First-principles data

titanium orthosilicate (TiSiO4) (#65) was studied in GGA-PBEsol (remark: doubtful), where its static dielectric constant κ equals 103.2. Measurements on Ti0.5Si0.5O2 (alloy) find a static permittivity of 23 (sol-gel film calcined at 600 C, 0.5 kHz to 13 MHz, approximate).
Within GGA-PBE, LuScInN3 (#44) is found to have a ΔEf of -1.15 eV per atom.
Within GGA-PBE, a sheet of BiTaSe4 (uniaxial ΔL/L0 = -1% along the in-plane direction orthogonal to a shortest lattice vector) is found to have a WF of 5.51 eV.
Within GGA-PBE, MgB2HfO6 (#148) is found to have a harmonic mean of the directional hole effective masses of 2.031 m_e.
Within r²SCAN, V5CN4 (R-3m) (at 3 GPa) is found to have an average DOS within approximately ±0.2 eV of the Fermi level of 0.716 states/eV per atom.
Within SevenNet-l3i5 (machine-learned potential), InScZnO4 (#160) (+2% (0001) biaxial strain, out-of-plane dimension fixed) is found to have a strain energy of 11.05 meV per atom and a mean in-plane stress (negative in compression) of 6.455 GPa.
Within DFT-LDA, a sheet of GeAs2STe3 is found to have a cell length a of 3.906 Å, an average nearest-neighbor distance of 2.715 Å and a height difference Δz between the highest and lowest atoms of 9.773 Å.
ordered Sn0.125Si0.875 (#156) ((0001) biaxial strain, ε = +2%) was studied in GGA-PBEsol, where its atomic volume equals 22.3 Å³/atom.
CuReO4 (Fd-3m) was studied in GGA-PBEsol, where its density equals 6.598 g/cm^3, its average nearest-neighbor distance equals 1.794 Å, its cell length a equals 8.580 Å and its mean Cu-site bond distance (CN = 8) equals 2.764 Å. Measurements on CuReO4 (phase not stated) find a density of 5.7 g/cm³.
W3SnS4Te4 (#156) was studied in DFT-LDA (remark: doubtful: it includes the strain energy of another functional's geometry), where its ΔEf equals -0.37 eV per atom.
Within r²SCAN, lanthana (La2O3) (#191) is found to have an atomic volume of 22.8 Å³/atom. As measured, La2O3 (Ia-3) has a volume of 18.62 Å³/atom (diffraction).
cubic barium zirconate was studied in DFT-LDA, where its lowest q = 0 optical phonon frequency ν_opt (minus sign if imaginary) equals 101.0 cm-1, its average high-frequency dielectric constant equals 4.923, its zero-frequency electronic refractive index (directional average) equals 2.219 and its signed birefringence (nε − nω) equals 0.000. Measurements on it find an electronic permittivity of 4.
Within PET-OMAD-S (machine-learned potential), SnSiC2 (R3m) is found to have a lowest q = 0 optical phonon frequency ν_opt (minus sign if imaginary) of 163.8 cm-1.
TaTi3Si4 (Pmmm) (-3% uniaxial strain along [001]) was studied in r²SCAN, where its average DOS within approximately ±0.2 eV of the Fermi level equals 0.558 states/eV per atom.
Within r²SCAN+D3(BJ), ordered Sb2Se0.5S0.5 (#164) is found to have a ΔEf of -0.10 eV per atom.
CoNi3B2 (#42) ((001) biaxial strain, ε = -0.75%) was studied in GGA-PBE, where its average DOS within approximately ±0.2 eV of the Fermi level equals 0.738 states/eV per atom, its electron spin polarization in an energy window around EF equals -15.88 %, its largest atomic spin magnetic moment equals 0.653 Bohr magnetons, its strain energy equals 1.488 meV per atom and its mean in-plane stress (negative in compression) equals -3.436 GPa.
Co7GeSi (#156) was studied in GGA-PBE, where its ΔEf equals -0.10 eV per atom.
VW2N3 (R32) was studied in SevenNet-l3i5 (machine-learned potential), where its ΔEf equals -0.48 eV per atom.
Within GFN1-xTB (tight binding), Ge7Si (P3m1) is found to have a bulk elastic modulus of 70 GPa.
Within GGA-PBEsol, Ta3Zr5Si8 (Pmm2) (remark: doubtful: it includes the strain energy of another functional's geometry) is found to have a ΔEf of -0.48 eV per atom.
Cs2Tl2MnO4 (#11) was studied in r²SCAN, where its largest atomic spin magnetic moment equals 2.700 Bohr magnetons.
Within SevenNet-l3i5 (machine-learned potential), TaV2MoCN3 (P3m1) is found to have a lowest q = 0 optical phonon frequency ν_opt (minus sign if imaginary) of 57.62 cm-1.
Within DFT-LDA, Pb2In2Se5 (P-3m1) (on the lattice of Pb2Bi2Se5) is found to have a lowest q = 0 optical phonon frequency ν_opt (minus sign if imaginary) of 18.81 cm-1.
BaCaTi2O6 (#225) was studied in r²SCAN, where its ΔEf equals -3.37 eV per atom.
Within PET-OMAD-S (machine-learned potential), cadmium sulphide (CdS) (#186) (lattice parameters set to CdSe values) is found to have a shear modulus (VRH average) of 19.19 GPa, a VRH Young's modulus of 48.11 GPa, a second-order elastic constant C11 of 59.34 GPa, a second-order elastic constant C12 of 21.50 GPa, a second-order elastic constant C13 of 16.37 GPa and a second-order elastic constant C33 of 65.29 GPa. In the lab, unstrained CdS (P63mc) shows a Young's modulus of 45 GPa and a C13 of 47.9 GPa. In the lab, unstrained CdS (hexagonal (6mm), P63mc) shows a C33 of 93.9 GPa (single crystal). In the lab, unstrained CdS (hexagonal, P63mc) shows a shear modulus of 15 GPa (polycrystal, 293 K) and a C12 of 53.21 GPa (single crystal, 298 K). In the lab, unstrained CdS (wurtzite, P63mc) shows a C11 of 81 GPa (single crystal, isothermal, static bending and torsion).
Within revTPSS, Ba2ZrPbO6 (P4/mmm) is found to have a computed energy gap of 0.34 eV.
Within GGA-PBEsol, La2CdMoO6 (#148) is found to have an average DOS within approximately ±0.2 eV of the Fermi level of 0.389 states/eV per atom, an electron spin polarization in an energy window around EF of 99.97 % and a largest atomic spin magnetic moment of 0.936 Bohr magnetons.
Li8MnO6 (#148) was studied in PBE+U, where its total magnetic moment per atom equals 0.20 μB/atom.
Within r²SCAN, Ir7Pt (#65) (+2.4% (010) biaxial strain, out-of-plane dimension fixed) is found to have an average DOS within approximately ±0.2 eV of the Fermi level of 1.074 states/eV per atom, a strain energy of 39.97 meV per atom and a mean in-plane stress (negative in compression) of 17.36 GPa.
Within RPBE, ZrTi3CrN5 (#107) is found to have an average DOS within approximately ±0.2 eV of the Fermi level of 0.386 states/eV per atom, an electron spin polarization in an energy window around EF of -7.33 % and a largest atomic spin magnetic moment of 2.604 Bohr magnetons.
Within DFT-LDA, Sr2ZrRuO6 (P4/mmm) (remark: doubtful) is found to have an atomic volume of 12.5 Å³/atom.
Ta3VO10 (#6) (lattice parameters set to Ta3NbO10 values) was studied in PBE+U, where its harmonic mean of the directional hole effective masses equals 2.801 m_e.